Simulation summary

Sc2O3 (scandium oxide) (C2/m), keeping the In2O3 lattice by HSE06 hybrid DFT → theoretical energy band gap 5.6 eV; vs observed: unstrained Sc2O3 (Ia-3): band gap 6.3 eV